DFT results

Formula; Symmetry; System; Functional; Remark; Result; lab value
AlBN2 (010) surface; Pmc21; 15.1 Å thick; r²SCAN; -; calculated smallest direct gap 2.620 eV; -
MgSiO3; R32; Ga dopant on a Si site, 1 out of 8; GGA-PBE; -; "calculated widest gap near the Fermi level 4.506 eV; calculated gap between filled and empty levels 0.000 eV"; undoped MgSiO3 (enstatite, Pbca): band gap 8.8 eV (300 K, normal-incidence specular reflectance)
Ta2InScO8; P2; -; r²SCAN; -; "mean distance from In to its 6 nearest neighbours 2.168 Å; mean distance from Sc to its 6 nearest neighbours 2.133 Å"; -
orthorhombic PtSi; -; -; GGA-PBEsol; -; "lattice constant a 5.585 Å; lattice constant b 3.608 Å; lattice constant c 5.913 Å"; a = 5.61, b = 3.6, c = 5.95 Å (powder, X-ray diffraction, on the paper's own axes)
L21 AlCo2V; -; -; GGA-PBEsol; -; "density of states within about 0.4 eV of the Fermi level 0.715 states/eV per atom; largest spin moment on one atom 0.893 μB"; ordered moment 0.92 μB (for Co)
BAs; -; (110)-oriented slab, around 14 Å in thickness; GGA-PBE; -; calculated smallest direct gap 1.556 eV; -
NbTaO5 (010) surface; P21/m; 3.8 Å thick; r²SCAN; -; ionization potential 7.03 eV; -
KMgBi; P4/nmm; (100) surface, 12.2 Å film; r²SCAN+rVV10; -; ionization potential 3.68 eV; -
NbTaHf2N4; P3m1; neutral Ta on the Nb site, supercell of 32 atoms; GGA-PBEsol; -; density of states within about 0.4 eV of the Fermi level 0.266 states/eV per atom; -
beta-Y2Si2O7; C2/m; Al substituting for Si, 25% Al; PBE0; -; "calculated widest gap near the Fermi level 5.412 eV; calculated gap between filled and empty levels 1.494 eV; net spin moment of the cell 1 μB; largest spin moment on one atom 0.556 μB"; -
Cd6TeSSe4; Cm; -; PET-MAD-S 1.6 (machine-learned potential); -; formation energy -0.73 eV/atom; -
CaGa2P2; P63/mmc; (11-20) surface, 5.8 Å film; PBE+D3; -; work function 4.25 eV; -
Li2ZrMoO6; R3; V substituting for Mo, 1 in 4; GGA-PBEsol; -; "lattice constant a 5.204 Å; lattice constant c 13.99 Å; mean distance from the doped site to its 6 nearest neighbours 1.900 Å; change in volume per atom -1.536 %"; -
4H-SnS2; -; ultrathin sheet, 2 ML; HSE06; -; calculated smallest direct gap 2.538 eV; bulk SnS2 (CdI2 type, P-3m1): smallest direct gap 2.88 eV (single crystal, forbidden direct transitions, optical absorption)
SnTiSe4; P2/m; Ga dopant on a Sn site, 1 out of 4; PBE+D3(BJ); -; "lattice constant a 5.760 Å; lattice constant b 3.625 Å; lattice constant c 6.542 Å; mean distance from the doped site to its 6 nearest neighbours 2.610 Å; change in volume per atom -2.033 %"; -
Mg2VBr6; P-31m; Zn substituting for Mg, 1 in 6; GGA-PBEsol; -; "net spin moment of the cell 9.001 μB; largest spin moment on one atom 2.575 μB"; -
Zr2N2S; C2/m; As dopant on a S site, +2.4% biaxial strain in the (11-20) plane, 1/7 doping; GGA-PBEsol; -; "lattice constant a 6.375 Å; lattice constant b 3.525 Å; lattice constant c 6.523 Å; mean distance from the doped site to its 18 nearest neighbours 3.211 Å; change in volume per atom 0.132 %"; -
Nb3CN2; Amm2; V substituting for Nb (next to 6 N), 6.67% V; r²SCAN; -; "lattice constant a 2.849 Å; lattice constant b 2.977 Å; lattice constant c 15.45 Å; mean distance from the doped site to its 6 nearest neighbours 2.189 Å; change in volume per atom -1.252 %"; -
Ga2TeSe; P-3m1; ultrathin sheet, 3 ML; PBE+D3(BJ); -; calculated band gap 0.85 eV; GaTe0.5Se0.5 (alloy, monoclinic, C2/m): band gap 1.8 eV (nanostructure, photoluminescence)
rock-salt ScN; -; -; GGA-PBE; -; volume 11.5 Å³/atom; volume 10.94 Å³/atom (diffraction)
NaYS2; R-3m; (11-20) surface, 4.0 Å film; PET-OMat-S (machine-learned potential); -; surface energy 0.62 J/m2; -
CoPdNi; I4mm; (110) surface, 9.2 Å film; GGA-PBEsol; -; surface energy 2.27 J/m2; -
rutile GeO2 (100) surface; P42/mnm; 6.6 Å thick; rSCAN; doubtful: it includes the strain energy of another functional's geometry; surface energy 1.24 J/m2; -
Ga6TeSe5; Cm; -; GLLB-SC; -; hole mass (harmonic mean over directions) 0.324 m_e; -